Task: estimate the PBE0 result for cubic GaP.
Answer: calculated bandgap energy 3.0 eV
Experiment gives GaP (F-43m) a band gap of 2.27 eV (zincblende, 300 K).

Q: What does PET-OMat-S (machine-learned potential) give for Nb<sub>2</sub>CN [C2/m, No. 12] ((001) biaxial strain, ε = -4.5%)?
A: The strain energy is 92.15 meV per atom and the average in-plane normal stress (+ tensile, − compressive) is -30.77 GPa.

Q: What does LAK give for ScTiInC [P-6m2]?
A: The calculated bandgap energy is 0.0 eV.

Q: What does LDA give for Y<sub>2</sub>ScLaO<sub>6</sub> [R3, No. 146]?
A: The formation enthalpy is -3.8 eV per atom.

Task: estimate the PBEsol result for NiBiO<sub>3</sub> [R3c, No. 161] ((0001) biaxial strain, ε = +0.5%).
Answer: lattice constant a 5.452 Å, cell parameter along the c axis 12.99 Å, calculated density 9.406 g/cm³, avg. NN distance r<sub>NN</sub> 2.027 Å, shortest Bi–neighbor distance in the first coordination shell 2.371 Å and longest Bi bond length in the first coordination shell 2.392 Å

Task: estimate the LDA result for Sn<sub>2</sub>GaY<sub>2</sub>As [Amm2, No. 38].
Answer: average DOS within approximately ±0.2 eV of the Fermi level 0.427 states/eV per atom

Q: What does WC give for B3 MgSe?
A: The formation enthalpy is -1.2 eV per atom.
When MgSe (phase not stated) is measured, the formation enthalpy is -272.9 kJ/mol.

Task: estimate the PBE+U result for V<sub>2</sub>NiMg<sub>2</sub>O<sub>8</sub> [Cmce, No. 64].
Answer: lattice constant a 6.075 Å, lattice parameter b 11.61 Å and cell parameter along the c axis 8.378 Å

Q: What does LDA give for face-centered cubic Al?
A: The bulk modulus B is 94 GPa.
When Al (Fm-3m) is measured, the bulk modulus is 70 GPa.

Task: estimate the GW (G0W0@PBE) result for Cu2ScGaO4 [P-3m1].
Answer: calculated bandgap energy 2.0 eV

Task: estimate the r2SCAN result for SnTiSi<sub>2</sub>O<sub>8</sub> [P3, No. 143] (under an applied pressure of 4 GPa).
Answer: hole effective mass (harmonic mean over directions) 2.620 m_0

Q: What does PBE give for Ni4AgCuSn2 [R-3m] (+1.6% biaxial strain in the (0001) plane)?
A: The cell volume per atom is 14 Å^3/atom.

Task: estimate the PBE result for Mo<sub>5</sub>HfCN<sub>5</sub> [P3m1, No. 156] (-2.25% biaxial (0001) strain at constant perpendicular cell length).
Answer: average DOS within approximately ±0.4 eV of the Fermi level 0.393 states/eV per atom, strain energy 25.61 meV per atom and average in-plane normal stress (+ tensile, − compressive) -18.18 GPa

Q: What does PBEsol give for SnMg<sub>2</sub>SiO<sub>6</sub> [R3, No. 146] (lattice fixed to that of Mg<sub>2</sub>SnGeO<sub>6</sub>)?
A: The avg. NN distance r<sub>NN</sub> is 1.911 Å and the ⟨d<sub>NN</sub>⟩ (Si site, 6-fold coordination) is 1.850 Å.

Task: estimate the PBE+D3(BJ) result for WMoSe2Te2 [P3m1] (at 1.5 GPa).
Answer: volume change -2.651 %

Task: estimate the PBEsol result for a sheet of HfTi2Se5Te (on the lattice of HfZr2Se5Te).
Answer: avg. NN distance r<sub>NN</sub> 2.605 Å, vertical distance between the top and bottom atoms 3.286 Å and ⟨d<sub>NN</sub>⟩ (Ti site, 6-fold coordination) 2.615 Å

Q: What does PBEsol give for AlBiSc<sub>2</sub>O<sub>6</sub> [R3, No. 146] (-2% axial strain in the [0001] direction)?
A: The mean strain normal to the load axis is 0.534 %.

Task: estimate the HSE06@PBE result for CsLaNb2O7 [P4/mmm] (+2% uniaxial strain along [100]).
Answer: calculated bandgap energy 3.5 eV

Task: estimate the PBE result for ScAlO3 [R32] (+2.4% uniaxial strain along [0001], other dimensions held).
Answer: m<sub>e</sub>* 1.78 m_0

Task: estimate the HSE06@PBE result for Al5P4As [I-4] (-1% biaxial strain in the (001) plane).
Answer: calculated E<sub>g</sub> (direct) 2.552 eV

Q: What does r2SCAN give for Cd<sub>2</sub>Cu<sub>2</sub>N [P4/mmm, No. 123] (under an applied pressure of 3 GPa)?
A: The cell volume per atom is 15 Å^3/atom.

Task: estimate the r2SCAN result for a freestanding sheet of SnZnCl<sub>6</sub>.
Answer: VBM depth below vacuum 8.3 eV

Q: What does MACE-MPA-0 (machine-learned potential) give for In5GaAlN7 [No. 160]?
A: The lowest optical-branch frequency at the BZ center (negative for an imaginary mode) is 41.75 cm-1.

Q: What does PBE give for 2H-ZnSe ((0001) biaxial strain, ε = +2%) (remark: doubtful: it includes the strain energy of another functional's geometry)?
A: The strain energy is -6.054 meV per atom.

Q: What does rev-vdW-DF2 give for WBi<sub>2</sub>O<sub>6</sub> [Cmce, No. 64] (remark: doubtful)?
A: The m<sub>e</sub>* is 0.34 m_0.

Task: estimate the PBEsol result for Ni<sub>2</sub>Co<sub>2</sub>RuSi<sub>10</sub> [R3m, No. 160] (under an applied pressure of 4.5 GPa).
Answer: lattice constant a 3.750 Å, cell parameter along the c axis 47.27 Å, calculated density 5.339 g/cm³, avg. NN distance r<sub>NN</sub> 2.282 Å, shortest Ni–neighbor distance in the first coordination shell 2.286 Å and longest Ni bond length in the first coordination shell 2.371 Å

Q: What does MS2 give for CrLa<sub>2</sub>N<sub>2</sub>O<sub>2</sub> [P-6m2, No. 187] (under an applied pressure of 3 GPa)?
A: The magnetic moment per atom is 0.3 Bohr magnetons per atom.

Task: estimate the r2SCAN result for α-alane (AlH<sub>3</sub>) (-2.4% biaxial (0001) strain at constant perpendicular cell length).
Answer: lowest optical-branch frequency at the BZ center (negative for an imaginary mode) 327.3 cm-1

Q: What does PBE give for Sr2CuO3 [Immm] (+1.5% uniaxial strain along [010], other dimensions held) (remark: doubtful)?
A: The axial stress under uniaxial loading (tensile positive) is 2.614 GPa.

Q: What does PBE give for Ga<sub>2</sub>InP<sub>3</sub> [Imm2, No. 44]?
A: The cell volume per atom is 23 Å^3/atom.

Q: What does GFN1-xTB (tight binding) give for a freestanding sheet of MoS<sub>2</sub>?
A: The calculated bandgap energy is 1.2 eV.

Q: What does PBE give for AuTe2I [Pmma] (+1% uniaxial strain along [001])?
A: The cell volume per atom is 32 Å^3/atom.
In experiments on unstrained AuTe2I (Pmma), the volume is 30.24 Å³/atom (diffraction).